DFT results

DFT (PBEsol) run on IrMo3 (Pmm2, no. 25) finished: volume per atom = 15.0 Å^3/atom
DFT (PBEsol) run on CoFe (R-3m, no. 166) finished: volume per atom = 10.7 Å^3/atom [experiment: CoFe (Pm-3m): volume = 11.66 Å³/atom (diffraction)]